DFT results

We ran PBEsol on Li6SbBi (#166) (+1% biaxial strain in (0001), no Poisson relaxation) (remark: doubtful) and found that its average high-frequency dielectric constant is 11.36 and its long-wavelength index of refraction (isotropic average) is 3.371. When h-ScN (P63/mmc) is calculated with PBEsol (remark: doubtful), the average high-frequency dielectric constant is 8.487 and the long-wavelength index of refraction (isotropic average) is 2.913. In experiments on ScN (Fm-3m), the electronic permittivity is 8.3 (film, spectroscopic ellipsometry) and the refractive index is 2.46. When zinc-blende BeS (F-43m) is calculated with PBE, the average high-frequency dielectric constant is 5.256, the long-wavelength index of refraction (isotropic average) is 2.293 and the refractive index difference n_e − n_o is 0.000. We ran PBEsol on K2NiCl4 (P4/mmm) (remark: doubtful) and found that its average high-frequency dielectric constant is 2.762 and its long-wavelength index of refraction (isotropic average) is 1.662. We ran PBEsol on zinc-blende ZnO ((110) biaxial strain, ε = -1.5%) (remark: doubtful) and found that its average high-frequency dielectric constant is 6.281 and its long-wavelength index of refraction (isotropic average) is 2.506. Measurements on unstrained ZnO (P63mc) find an electronic permittivity of 3.7 (optical frequencies) and a refractive index of 2.008 (298 K). We ran r²SCAN on rock-salt TlI ((001) biaxial strain, ε = +1%) and found that its average high-frequency dielectric constant is 4.988. When unstrained TlI (Cmcm) is measured, the electronic permittivity is 7.7 (square of refractive index, labelled sodium D line). When SrCl2 (#58) is calculated with PBEsol, the average high-frequency dielectric constant is 2.656 and the long-wavelength index of refraction (isotropic average) is 1.630. In experiments on SrCl2 (Fm-3m), the refractive index is 1.65 (at 589 nm). In experiments on SrCl2 (fluorite, Fm-3m), the electronic permittivity is 2.72. We ran PBE+D3(BJ) on HgSrPBr (#25) (under uniaxial strain of -2% in the [010] direction) (remark: doubtful) and found that its average high-frequency dielectric constant is 8.078 and its long-wavelength index of refraction (isotropic average) is 2.842. When ZnLiN (#215) is calculated with PBE (remark: doubtful), the average high-frequency dielectric constant is 7.733 and the long-wavelength index of refraction (isotropic average) is 2.781. When NaICl2 (#166) is calculated with LDA, the average high-frequency dielectric constant is 4.088, the long-wavelength index of refraction (isotropic average) is 2.022 and the refractive index difference n_e − n_o is 0.662. When ScSbSTe2 (R3m) is calculated with PBE+D3(BJ) (remark: doubtful), the average high-frequency dielectric constant is 18.21 and the long-wavelength index of refraction (isotropic average) is 4.267. When ordered W0.5Mo0.5S1.5Se0.5 (#156) ((0001) biaxial strain, ε = +3%) is calculated with PBE+D3(BJ) (remark: doubtful), the average high-frequency dielectric constant is 13.07 and the long-wavelength index of refraction (isotropic average) is 3.615. We ran PBEsol on BiScO3 (Pm-3m) (at 5 GPa) (remark: doubtful) and found that its average high-frequency dielectric constant is 10.71 and its long-wavelength index of refraction (isotropic average) is 3.272. We ran PBEsol on ordered CuIn0.5Al0.5O2 (#164) (remark: doubtful) and found that its average high-frequency dielectric constant is 5.554. We ran PBEsol on ScGaAs2 (P3m1) (remark: doubtful) and found that its average high-frequency dielectric constant is 12.23 and its long-wavelength index of refraction (isotropic average) is 3.497. When FeNbSb (#216) is calculated with PBEsol (remark: doubtful), the average high-frequency dielectric constant is 23.89 and the long-wavelength index of refraction (isotropic average) is 4.888. We ran r2SCAN+D3(BJ) on CuAlTi2O6 (R3) (+2.4% biaxial strain in the (0001) plane) (remark: doubtful) and found that its average high-frequency dielectric constant is 8.001 and its long-wavelength index of refraction (isotropic average) is 2.829. We ran PBEsol on ordered Al0.75Ga0.25As (#215) ((111) biaxial strain, ε = -1.5%) (remark: doubtful) and found that its average high-frequency dielectric constant is 10.40. We ran PBE on ordered Sc0.25Al0.25In0.5N (#10) (+2% biaxial strain in (001), no Poisson relaxation) (remark: doubtful) and found that its average high-frequency dielectric constant is 9.480. We ran PBEsol on TaScBa2O6 (#123) (remark: doubtful) and found that its average high-frequency dielectric constant is 5.122 and its long-wavelength index of refraction (isotropic average) is 2.263. When rock-salt AgCl (Fm-3m) (on the lattice of NaCl) is calculated with PBE, the average high-frequency dielectric constant is 4.805, the long-wavelength index of refraction (isotropic average) is 2.192 and the refractive index difference n_e − n_o is 0.000. In the lab, unstrained AgCl (Fm-3m) shows an electronic permittivity of 4.04 (square of refractive index) and a refractive index of 2.071 (at 589.3 nm). We ran PBEsol on HfSiC2 (#160) (remark: doubtful) and found that its average high-frequency dielectric constant is 12.29 and its long-wavelength index of refraction (isotropic average) is 3.506. We ran PBE on MgZn3O4 (I-42m) (+0.75% biaxial strain in the (001) plane) (remark: doubtful) and found that its average high-frequency dielectric constant is 4.351 and its long-wavelength index of refraction (isotropic average) is 2.086. When Ca2ZnN2 (I4/mmm) (+0.8% biaxial strain in the (001) plane) is calculated with PBEsol (remark: doubtful), the average high-frequency dielectric constant is 6.421 and the long-wavelength index of refraction (isotropic average) is 2.534. We ran PBEsol on Zn2Cd2SeTe3 (C2) (remark: doubtful) and found that its average high-frequency dielectric constant is 9.092 and its long-wavelength index of refraction (isotropic average) is 3.015. We ran PBE on cubic TiSrO3 (#221) ((001) biaxial strain, ε = +2%) and found that its average high-frequency dielectric constant is 6.270. In experiments on unstrained TiSrO3 (Pm-3m), the electronic permittivity is 6.1 (refractive index squared). We ran PBEsol on Al2InSc3N6 (#8) ((001) biaxial strain, ε = +0.75%) (remark: doubtful) and found that its average high-frequency dielectric constant is 8.593 and its long-wavelength index of refraction (isotropic average) is 2.931. When marcasite-type OsP2 (#58) (under uniaxial strain of +1% in the [100] direction) is calculated with PBEsol (remark: doubtful), the average high-frequency dielectric constant is 18.02 and the long-wavelength index of refraction (isotropic average) is 4.245. When ordered Hf0.5Zr0.5S2 (#115) is calculated with PBE (remark: doubtful), the average high-frequency dielectric constant is 12.84. We ran PBEsol on double perovskite MoZnSr2O6 (#87) and found that its average high-frequency dielectric constant is 5.343, its long-wavelength index of refraction (isotropic average) is 2.312 and its refractive index difference n_e − n_o is 0.000. We ran PBEsol on Cd3S2Se (#156) (remark: doubtful) and found that its average high-frequency dielectric constant is 7.311 and its long-wavelength index of refraction (isotropic average) is 2.704. We ran PBE on Al4As3Sb (Pmm2) (-2.4% biaxial strain in the (100) plane, other dimensions held) (remark: doubtful) and found that its average high-frequency dielectric constant is 10.12.